Within PET-OMAD-S (machine-learned potential), ordered Mg0.5Hg0.5S (I41/amd) (remark: without LO-TO splitting) is found to have an ω_max(Γ) of 276 cm^-1. ZnNiHfMg (F-43m) was studied in DFT-PBEsol, where its compression modulus equals 117 GPa. Ni3Co (I4/mmm) was studied in DFT-PBEsol, where its speed of sound (longitudinal, polycrystalline) equals 6.453 km/s, its transverse acoustic velocity v_T in polycrystalline form equals 3.544 km/s and its θ_D from the mean sound velocity equals 539.0 K. BaMg2Ge2 (I4/mmm) was studied in DFT-PBEsol, where its ρλ figure of merit for c-axis transport equals 29.15 10⁻¹⁶ Ω m². Within DFT (r2SCAN), Nb2SO3 (Pm) (remark: doubtful: it includes the strain energy of another functional's geometry) is found to have a formation energy referenced to the R3m phases of NbO2 and NbS2 of 10.86 meV atom⁻¹. Within SG4, TlIrTe2 (P-3m1) is found to have a N(E) within ~0.2 eV of E_F of 0.280 states/eV per atom, a mean magnitude of the group velocity on the Fermi surface of 4.914 10⁵ m/s, a Voigt–Reuss–Hill shear modulus of 23.38 GPa, an E_Hill of 61.67 GPa, an elastic stiffness coefficient c11 of 101.2 GPa and an elastic stiffness coefficient c12 of 50.48 GPa. Within hybrid DFT (HSE06), ZnNiNa2O4 (P2/m) (remark: doubtful) is found to have a calculated lowest direct band-gap energy E_dir of 1.382 eV. Bi4As2Se3 (P-3m1) was studied in HSE06+D3, where its V/N equals 27.8 Å^3/atom. SrCd2TeO6 (R-3) was studied in DFT-PBEsol, where its wavenumber of the lowest-lying optical phonon at the Brillouin zone centre (negative if imaginary) equals 77.87 cm^-1, its one-third of the trace of the high-frequency dielectric tensor equals 4.379, its zero-frequency electronic refractive index (directional average) equals 2.093 and its birefringence (n_e − n_o) equals -0.021. Within PET-OMat-S (machine-learned potential), Co3MoSi4 (R3) is found to have a compression modulus of 184 GPa. Within LAK, InAuSe2 (R3m) (in the TlInSe2 lattice) is found to have a N(E) within ~0.2 eV of E_F of 0.324 states/eV per atom and a mean magnitude of the group velocity on the Fermi surface of 4.299 10⁵ m/s. Within mTASK, NaO (P42/mnm) is found to have a calculated VBM–CBM gap of 5.38 eV. Within r2SCAN+D3(BJ), ordered In0.25Al0.75Te (P63mc) is found to have an enthalpy of formation of -0.43 eV atom⁻¹. AlLa2Mg (P4/mmm) was studied in r2SCAN+rVV10, where its V/N equals 29.2 Å^3/atom. Within SevenNet-l3i5 (machine-learned potential), TiIrCoAl (F-43m) (remark: without LO-TO splitting) is found to have an ω_max(Γ) of 252 cm^-1. As measured, unstrained GaCuO2 (R-3m) has a band gap of 2.55 eV (powder, optical absorption). delafossite GaCuO2 (R-3m) (ε_[0001] = -0.8%, uniaxial) was studied in hybrid DFT (HSE06), where its calculated VBM–CBM gap equals 2.49 eV. ZrHf2Se4S2 (Cm) was studied in DFT (r2SCAN), where its density ρ equals 6.121 g/cm³, its mean NN distance equals 2.584 Å, its lattice parameter a equals 19.38 Å, its cell parameter along the b axis equals 3.775 Å, its lattice parameter c equals 6.145 Å and its interaxial angle β in the conventional cell equals 91.62 deg. Within hybrid DFT (HSE06), ordered In2S0.5Se0.5 (C2/m) is found to have a wavenumber of the lowest-lying optical phonon at the Brillouin zone centre (negative if imaginary) of 37.87 cm^-1. FeCu2Ga4 (I4/mmm) (-3% biaxial strain in the (100) plane, other dimensions held) was studied in SG4, where its N(E) within ~0.2 eV of E_F equals 0.466 states/eV per atom, its strain energy per atom equals 26.74 meV atom⁻¹ and its mean in-plane normal stress in the tension-positive convention equals -11.03 GPa. Sc2TiNbGe2 (P-4m2) was studied in hybrid DFT (HSE06), where its N(E) within ~0.2 eV of E_F equals 0.508 states/eV per atom. Within DFT-PBEsol, BAl3P3Sb (Amm2) is found to have a compression modulus of 87 GPa. TaRh (P21/m) was studied in DFT (r2SCAN), where its total EPC strength λ equals 0.621 and its electron MFP at 300 K equals 5.308 nm. ordered MgGe0.5Sn0.5 (I4/mmm) was studied in DFT-PBEsol, where its elastic stiffness coefficient c13 equals 39.85 GPa, its elastic stiffness coefficient c33 equals 88.72 GPa, its elastic stiffness coefficient c44 equals 13.22 GPa, its ħω_p (directional average) equals 9.409 eV, its unscreened plasma energy in the basal plane equals 10.20 eV and its ρ × λ (directional average) equals 7.608 10⁻¹⁶ Ω m². Within DFT (r2SCAN), Al3Ga2InAs4Sb2 (Cm) (ε_[100] = +3%, uniaxial) is found to have a strain energy per atom of 6.746 meV atom⁻¹ and a uniaxial stress σ (positive in tension) of 2.794 GPa.